Calculated properties

| Formula | Space group | System | expt. | Method | Result |
|---|---|---|---|---|---|
| BaCaZr2O6 | P4/mmm | - | - | PBE | density 5.200 g/cm³; mean distance to the nearest neighbour 2.244 Å; lattice constant a 4.176 Å; lattice constant c 8.348 Å; mean distance from the Ba site to its 12 nearest neighbours 2.996 Å |
| rock-salt SnTe | Fm-3m | biaxial ε∥ = -2%, (110) plane | unstrained SnTe (β, cubic, Fm-3m): density 6.445 g/cm³ | PBEsol | density 6.799 g/cm³; mean distance to the nearest neighbour 3.075 Å; shortest distance from Sn to its first shell of neighbours 3.075 Å; longest distance from Sn to its first shell of neighbours 3.128 Å; strain normal to the (110) plane 1.369 % |
| rhombohedral CuNi3TaW | R3m | - | - | LDA | density 13.89 g/cm³; mean distance to the nearest neighbour 2.459 Å; lattice constant a 4.694 Å; lattice constant c 11.36 Å; mean distance from the Ni site to its 6 nearest neighbours 2.341 Å |
| MnP-type FeP | Pnma | - | density 6.07 g/cm³ (orthorhombic), a = 5.203, b = 3.108, c = 5.802 Å (orthorhombic MnP-type, Pnma setting, powder X-ray diffraction, on the paper's own axes) | PBE | density 6.353 g/cm³; mean distance to the nearest neighbour 2.227 Å; lattice constant a 5.159 Å; lattice constant b 3.048 Å; lattice constant c 5.771 Å; mean distance from the P site to its 6 nearest neighbours 2.289 Å |
| tetragonal C2HfNb | P4/mmm | - | - | PBEsol | density 10.57 g/cm³; mean distance to the nearest neighbour 2.260 Å; lattice constant a 3.204 Å; lattice constant c 4.520 Å; mean distance from the Nb site to its 6 nearest neighbours 2.264 Å |
| monoclinic MnS3Sb | C2/m | - | - | rev-vdW-DF2 | density 4.331 g/cm³; mean distance to the nearest neighbour 2.375 Å; lattice constant a 6.445 Å; lattice constant b 10.71 Å; lattice constant c 6.375 Å; β of the conventional cell 108.0 ° |
| rhombohedral ordered Cd0.5Zn0.5Se | R3m | - | - | PBEsol | density 5.553 g/cm³; mean distance to the nearest neighbour 2.488 Å; lattice constant a 4.128 Å; lattice constant c 20.41 Å; shortest distance from Cd to another atom 2.592 Å |
| hexagonal Tl | P63/mmc | - | density 11.85 g/cm³ (hex), a = 3.457, c = 5.525 Å (α) | PBE | density 10.92 g/cm³; mean distance to the nearest neighbour 3.462 Å; lattice constant a 3.600 Å; lattice constant c 5.538 Å; mean distance from the Tl site to its 12 nearest neighbours 3.531 Å |
| orthorhombic Ag3Co | Cmmm | - | - | PBEsol | density 10.36 g/cm³; mean distance to the nearest neighbour 2.644 Å; lattice constant a 2.911 Å; lattice constant b 4.568 Å; lattice constant c 9.217 Å; mean distance from the Ag site to its 14 nearest neighbours 2.914 Å |
| rhombohedral GaO3Sc | R-3 | ordered, space group R-3, 38% unlike pairs | - | PBEsol | density 5.070 g/cm³; mean distance to the nearest neighbour 1.968 Å; lattice constant a 5.161 Å; lattice constant c 27.72 Å |
| monoclinic ordered AlP0.625As0.375 | Pm | - | - | PBE | density 2.833 g/cm³; mean distance to the nearest neighbour 2.399 Å; lattice constant a 6.474 Å; lattice constant b 7.893 Å; lattice constant c 6.830 Å; β of the conventional cell 90.00 ° |
| orthorhombic O4SbV | Cmmm | - | O4SbV (P42/mnm): density 5980 kg/m³ | PBEsol | density 5.931 g/cm³; mean distance to the nearest neighbour 1.987 Å; lattice constant a 6.430 Å; lattice constant b 6.594 Å; lattice constant c 3.126 Å; mean distance from the V site to its 6 nearest neighbours 1.983 Å |